- lanthanum iridium germanide LaIr2Ge2 in P4/nmm, No. 129, (103) surface: r2SCAN meta-GGA surface energy γ 1.38 J/m2
- monoclinic V2O3: Boltzmann equation in the hybrid HSE06 (remark: without scattering by spins) κph anisotropy ratio (max/min, 300 K, HSE06-BTE) 1.12, HSE06 lattice thermal conductivity along the least conductive direction at 300 K 20.9 W/(m K), orientationally averaged κph at T = 300 K from the BTE with HSE06 force constants 22.04 W/(m K)
- Sb2SiTe4 in R-3m, No. 166: vdW-DF-cx ΔEf -0.03 eV per atom
- Li4Sr3Si2N6 in C2/m, No. 12: r2SCAN meta-GGA shear modulus G 67 GPa, elastic modulus (E) 164 GPa
- cadmium zinc telluride Cd4ZnTe5 in R3m, No. 160, (11-23) surface: r2SCAN meta-GGA surface energy γ 0.33 J/m2
- Sr3Ge2B6O16 in P-1, (110) surface: r2SCAN meta-GGA (remark: may be polar) surface energy γ 0.96 J/m2
- Hg2SiSe4 in I-42m, No. 121: r2SCAN meta-GGA largest principal value of the r2SCAN BTE lattice thermal conductivity tensor at 300 K 0.68 W/(m K)
- CdSbS2Br in C2/m, No. 12: strained cells' levels (r2SCAN, without spin-orbit coupling) hole deformation potential 1.6 eV
- LaCO in C2/m: an optimally tuned hybrid with spin-orbit coupling calculated electronic band gap 5.23 eV
- beryllium zinc tin antimonide BeZnSn2Sb4 in I-4, No. 82: r2SCAN meta-GGA largest principal value of the r2SCAN BTE lattice thermal conductivity tensor at 300 K 14.73 W/(m K)
- iridium gallium silicide IrGa2Si2 in C2/m, No. 12: r2SCAN meta-GGA magnetic moment per atom 0.00 μB per atom
- HfVO4 in C2/m: Boltzmann equation in r2SCAN+U (remark: without scattering by spins) κ_lat anisotropy ratio (max/min) at 300 K from BTE calculations using r2SCAN with a Hubbard U correction 1.77, lattice thermal conductivity along the least conductive direction at 300 K (BTE, r2SCAN+U) 5.55 W/(m K), Tr(κph)/3 at 300 K from the phonon Boltzmann equation at the r2SCAN+U level 7.47 W/(m K)
- Cu2ZnSiSe3S in P1, No. 1: r2SCAN meta-GGA density 5.01 g/cm3, decomposition energy ΔEd (compound minus competing phases) 5 meV per atom, atomisation energy per atom 3.59 eV per atom
- CdBe3Te4 in P-43m: r2SCAN meta-GGA density 5.26 g/cm3, decomposition energy ΔEd (compound minus competing phases) 65 meV per atom, atomisation energy per atom 3.12 eV per atom
- barium magnesium oxide BaMg2O3 in Immm, No. 71, (010) surface: r2SCAN meta-GGA surface energy γ 1.02 J/m2
- Sc3Sb2Se in P-3m1, No. 164: r2SCAN+rVV10, from the optical spectrum intraband plasma frequency 3.39 eV
- MgO in Fm-3m: G0W0@r2SCAN calculated minimum direct G0W0 band gap without excitonic effects 8.19 eV
- lithium yttrium sulfide Li5YS4 in Immm, No. 71, (121) surface: r2SCAN meta-GGA surface energy γ 0.45 J/m2
- Zn4SeS3 in P-43m, No. 215: r2SCAN+rVV10 compression modulus 78 GPa
- FeNi5P in P4/mmm: r2SCAN meta-GGA density 8.05 g/cm3, decomposition energy ΔEd (compound minus competing phases) 10 meV per atom, atomisation energy per atom 4.77 eV per atom, DOS at EF 0.24 per eV per atom
- NaCu(SO4)F in C2/c, element: Na: harmonic phonons (r2SCAN+U, with PBEsol+U's Born charges) r2SCAN+U frequency of the lowest zone-center optical mode (imaginary reported as negative) 35 cm-1, r2SCAN+U maximum zone-center phonon frequency without the nonanalytic correction 1186 cm-1, minimum phonon frequency over cell-doubling q-points calculated with r2SCAN+U (negative values indicate imaginary modes) 31 cm-1, largest imaginary phonon frequency (r2SCAN+U, reported as negative, 0 if none) 0 cm-1, upper limit of the r²SCAN+U phonon spectrum 1214 cm-1, average phonon frequency (r2SCAN+U) 424 cm-1
- Mg2P2Se6 in R-3, No. 148: r2SCAN+rVV10 V/N 23.9 A^3/atom; vs observed: volume = 23.91 Å³/atom (diffraction)
- NaAu3O4 in P21/c: r2SCANh calculated smallest valence-to-conduction band separation at the same k-point 1.59 eV, density 9.91 g/cm3, decomposition energy ΔEd (compound minus competing phases) 11 meV per atom
- VO(AsO4) in Cc, No. 9, (111) surface: r2SCAN meta-GGA surface energy γ 0.62 J/m2